HSE06 hybrid DFT predicts that Na2CdZrO4 (P2/c) has a net moment of 0.00 μB/atom.
r2SCAN meta-GGA gives molybdenum nickel iridium silicide (MoNiIrSi₂) (P-1) a volume of 13.3 Å³/atom.
r2SCAN meta-GGA predicts that MgSc2SiN4 (P21/m) has a volume of 11.4 Å³/atom.
r2SCAN meta-GGA predicts that Zn3Ta2O8 (C2/c) has a calculated band gap of 4.26 eV. Experiment gives Zn3Ta2O8 (C2/c) a band gap of 4.5 eV (powder, UV-Vis diffuse reflectance).
r2SCAN+rVV10 predicts that F1 Hg4 I1 Se3 (P-43m) has a shear modulus of 10 GPa and a Young's modulus of 29 GPa.
PBEsol+DMFT at 600 K with a fixed double counting, paramagnetic gives manganese iron boride (MnFe₃B₂) (Fdd2) a paramagnet's gap by DMFT of 0.0 eV, a mass enhancement by DMFT of 2.42, an electronic heat capacity coefficient γ by DMFT, per formula unit of 68.5 mJ/(mol K²), an instantaneous local moment by DMFT of 2.39 μB and a lasting local moment by DMFT of 1.41 μB.
r2SCAN meta-GGA predicts that MoBC (P63mc) has a net moment of 0.00 μB/atom.
HSE06 hybrid DFT predicts that Bi2FeMoO7 (Cc) has a calculated band gap of 1.36 eV.
r2SCAN+DMFT at 600 K with a fixed double counting, paramagnetic gives magnesium niobium iron antimonide (MgNb₄Fe₅Sb₅) (I-4) (double counting: fixed, bands: r2scan, kelvin: 600) a paramagnet's gap by DMFT of 0.0 eV, a paramagnet's largest lasting local moment along one axis by DMFT of 0.59 μB and a largest instantaneous local moment along one axis by DMFT of 1.75 μB.
r2SCAN meta-GGA predicts that As1 Fe1 O1 Sr1 (Imm2) has an energy of formation of -1.56 eV/atom.
r2SCAN meta-GGA predicts that BaGdYSiTe2 (P3m1) has a density of 5.70 g/cm³, an energy above competing phases of 88 meV/atom and a cohesive energy of 4.71 eV/atom.
r2SCAN+rVV10 predicts that ordered Hg₀.₂₅Cd₀.₇₅S (P-43m) has a volume of 25.1 Å³/atom.
r2SCAN meta-GGA gives the (112) surface plane of Mn₃Ir intermetallic (I4/mmm) a work function of 4.65 eV.
HSE06 hybrid DFT gives barium iron oxide (BaFe₂O₄) (P6₃22) a largest atomic moment of 3.67 μB, a magnetisation of 0.00 T and a lead of parallel spins over the best other order of -344 meV per magnetic atom. In the lab, BaFe2O4 (Cmc21) shows an ordered moment of 4.58 μB (for Fe).
r2SCAN+rVV10 predicts that YBiIn2O6 (Ibca) has a volume of 14.4 Å³/atom.
r2SCAN meta-GGA gives MgRu₅ intermetallic (C2) an energy of formation of 0.03 eV/atom.
r2SCAN meta-GGA gives PaMn₂Al₂ intermetallic (I4/mmm) an energy of formation of -0.11 eV/atom.
r2SCANh gives scandium tantalum nitride (ScTa₃N₆) (Ia-3) a net moment of 0.00 μB/atom.
r2SCAN meta-GGA gives silver titanium niobium oxide (AgTiNbO₅) (P-1) a volume of 13.6 Å³/atom.
r2SCAN+rVV10 predicts that TiRuS3 (R-3) has a density of 4.83 g/cm³ and a cohesive energy of 5.25 eV/atom.
PBEsol+DMFT at 600 K with a fixed double counting, paramagnetic predicts that sodium titanium selenide (NaTiSe₂) (R-3m) (double counting: fixed, bands: pbesol, kelvin: 600) has a paramagnet's gap by DMFT of 0.0 eV, a mass enhancement by DMFT of 1.74, an electronic heat capacity coefficient γ by DMFT, per formula unit of 19.0 mJ/(mol K²), a paramagnet's largest lasting local moment along one axis by DMFT of 0.60 μB and a largest instantaneous local moment along one axis by DMFT of 1.58 μB.
r2SCAN+rVV10 gives zirconium tin selenide (ZrSn₂Se₆) (C2/m) a calculated least direct gap of 0.77 eV.
r2SCAN+rVV10 predicts that rubidium silver palladium selenide (RbAgPdSe₂) (P2₁/m) has an energy of formation of -0.61 eV/atom.
r2SCAN+rVV10 predicts that gold tin oxide (Au₂Sn₂O₃) (P-1) has a density of 10.93 g/cm³, an energy above competing phases of 52 meV/atom, a cohesive energy of 4.52 eV/atom and a states at Fermi level of 0.14 per eV per atom.
r2SCAN meta-GGA gives Zr3TiN5 (C2/m) a net moment of 0.00 μB/atom.
r2SCAN meta-GGA predicts that Mn₄Ir₃Ga intermetallic (Pmmm) has a volume of 13.9 Å³/atom.
r2SCAN meta-GGA gives zinc molybdenum nitride (ZnMoN₂) (P6₃mc) an energy of formation of -0.42 eV/atom.
r2SCAN meta-GGA predicts that calcium carbide (Ca₄C₃) (P-1) has a density of 2.15 g/cm³, an energy above competing phases of 84 meV/atom, a cohesive energy of 4.57 eV/atom and a states at Fermi level of 0.37 per eV per atom.
r2SCAN+U predicts that iron oxide (FeO₂) (P4₂/mnm) has an energy of formation of -1.27 eV/atom.
r2SCAN+rVV10 predicts that Li2TlBi (P63/mmc) has a density of 7.87 g/cm³, an energy above competing phases of 62 meV/atom, a cohesive energy of 2.40 eV/atom and a states at Fermi level of 0.07 per eV per atom.
r2SCAN+rVV10 gives silver zinc scandium selenide (AgZn₃ScSe₅) (P3m1) a density of 5.55 g/cm³, an energy above competing phases of 46 meV/atom and a cohesive energy of 3.56 eV/atom.
r2SCAN meta-GGA predicts that cesium cobalt oxide (Cs₂CoO₃) (Cmce) has a density of 4.77 g/cm³, an energy above competing phases of -28 meV/atom and a cohesive energy of 3.91 eV/atom.